Ca2AuO2I in #166 / r2SCAN meta-GGA / CBM effective mass 0.58 m0
Ag2AlGaSe4 in #82 / PET-MAD-S 1.6+D3(BJ) (machine-learned potential) / atomic volume 24 A^3/atom
MgZn3S2Se2 in #25, on the lattice of CdZn3S2Se2 / HSE06 hybrid DFT / calculated smallest direct gap 2.743 eV / arithmetic mean of the Voigt and Reuss shear moduli 27.49 GPa / aggregate Young's modulus Y (VRH) 71.10 GPa / Voigt-Reuss-Hill Poisson ratio ν_VRH 0.293 / longitudinal sound velocity v_l (polycrystalline) 4.831 km s⁻¹ / transverse sound velocity v_t of the polycrystalline aggregate 2.615 km s⁻¹
Pd3FePt4 in #123 / DFT (PBEsol) (remark: without LO-TO splitting) / maximum zone-center phonon frequency (no LO-TO splitting) 262 cm⁻¹
Sr2Pd2Ag in Immm / rVV10 (remark: doubtful: it includes the strain energy of another functional's geometry) / formation energy per atom -0.6 eV/atom
Mg2HgZnS4 in Cm / r2SCAN meta-GGA / atomic volume 23 A^3/atom
CuO2F in #20, on the lattice of AuO2F / HSEsol / calculated smallest direct gap 1.515 eV
MgSc4Co5 in #123, on the lattice of MgV4Co5 / LAK / calculated VBM–CBM gap 0.0 eV
CaTaNO2 in #123 / GW (G₀W₀@PBE) / calculated smallest direct gap 1.205 eV; vs lab value: CaTaNO2 (alloy, Pnma): band gap = 2.6 eV
Ni3Pt4Cu in #123, +2% uniaxial strain along [001] / DFT (PBEsol) / strain energy 2.505 meV atom⁻¹ / uniaxial stress (tension positive) 3.120 GPa
CuAlOTe in P4/nmm / SevenNet-l3i5 (machine-learned potential) (remark: without LO-TO splitting) / maximum zone-center phonon frequency (no LO-TO splitting) 547 cm⁻¹
H-phase Ti2AlC, -1% uniaxial strain along [0001] / PBEsol+DMFT / largest paramagnetic-state d-shell local moment at long times 0.020 Bohr magnetons / largest instantaneous d-shell magnetic moment 1.554 Bohr magnetons / ratio of the quasiparticle effective mass to the band mass 1.102
PbAl2ZrO6 in #155 / HSE06 hybrid DFT / calculated smallest direct gap 3.924 eV
C16H8N2 in #2, at 4 GPa / rVV10 / atomic volume 9 A^3/atom; vs lab value: C16H8N2 (P-1) at ambient pressure: volume = 10.40 Å³/atom (293 K, diffraction)
Ni3Ag in #25 / DFT (PBEsol) / DOS near E_F (about ±0.2 eV) 1.533 states/eV per atom / average Fermi velocity 1.801 10⁵ m/s / spin polarisation near the Fermi level -76.49 % / arithmetic mean of the Voigt and Reuss shear moduli 57.63 GPa / aggregate Young's modulus Y (VRH) 156.5 GPa / highest spin moment of any atom 0.606 Bohr magnetons
Li14P2N6O3 in #147, +1.2% biaxial strain in the (0001) plane / r2SCAN meta-GGA / CBM effective mass 0.66 m0
scotlandite (PbSO3), +3.6% shear strain between [010] and [100] / DFT (PBEsol) / calculated smallest direct gap 3.251 eV
CuScOTe in P4/nmm / MACE-MPA-0 (machine-learned potential) / lowest optical phonon frequency at Γ (imaginary shown as negative) 40.47 cm⁻¹
FeCo2Pd in #123 / PBEsol+SOC / calculated VBM–CBM gap 0.0 eV
FeCo4Ga3 in #166, -1% biaxial strain in the (0001) plane / r2SCAN meta-GGA / calculated VBM–CBM gap 0.0 eV
Ba3Ag3Cd2InGe6 in #22, +3.38% shear strain between [010] and [100] / r2SCAN meta-GGA / DOS near E_F (about ±0.4 eV) 0.248 states/eV per atom / strain energy 3.590 meV atom⁻¹ / τ 1.403 GPa
VReFe4 in #216, -1% biaxial strain in the (001) plane / MACE-MPA-0 (machine-learned potential) / atomic volume 12 A^3/atom
Ti4AgAl5 in #123, +1.6% uniaxial strain along [001] / HSE06 hybrid DFT / DOS near E_F (about ±0.2 eV) 0.392 states/eV per atom
Ti4S5Te3 in #156 / rev-vdW-DF2 / DOS near E_F (about ±0.4 eV) 0.514 states/eV per atom
MgZn4O5 in #71, -1% biaxial strain in the (001) plane / r2SCAN meta-GGA / maximum distance from Zn to its first-shell neighbors 2.149 Å / lattice strain perpendicular to the (001) planes 0.811 %
MgHgSn2As4 in #82 / TASK / calculated VBM–CBM gap 0.7 eV
Ba2ScAl3O8 in #143 / r2SCAN meta-GGA / formation energy per atom -3.3 eV/atom
B4P3Bi in Amm2 / GFN1-xTB (tight binding) / lowest optical phonon frequency at Γ (imaginary shown as negative) 94.92 cm⁻¹
CsCdAlP2 in #12 / HSE06 hybrid DFT / calculated VBM–CBM gap 1.7 eV
CdHg3MgSe5 in #44, at 3 GPa / HSE06 hybrid DFT / calculated VBM–CBM gap 0.9 eV
pyrochlore Ca2Ta2O7, +0.8% uniaxial strain along [111] / HSE06 hybrid DFT / CBM effective mass 0.70 m0
Mo2S2SeTe, atomically thin sheet / HSE06 hybrid DFT (remark: doubtful) / electron affinity 4.3 eV